At the r2SCAN level, Sr2Ge3Se8 (C2/m) shows a volume of 27.0 Å³/atom.

At the rSCAN level, cubic NiP2 shows a volume of 13.4 Å³/atom. Experimentally, NiP2 (C2/c) has a volume of 14.59 Å³/atom (diffraction).

At the SevenNet-l3i5+D3(BJ) (machine-learned potential) level, B2Br3I3 (P-6) (pressure: 1 GPa) shows a volume of 31.4 Å³/atom.

At the PBEsol level, Bi2CN2O2 (P-3m1) ((10-10) biaxial strain, ε = +2.4%) shows a volume of 15.8 Å³/atom.

At the PBEsol level, MgCdZnPbS4 (I-4) shows a volume of 24.6 Å³/atom.

At the r2SCAN level, VSiO2 (R-3m) shows a volume of 9.6 Å³/atom.

According to TPSSh, AgCd2AlSe4 (I-42m) has a volume of 27.1 Å³/atom.

According to HSE06, Fe5Hg (Cmmm) has a volume of 14.0 Å³/atom.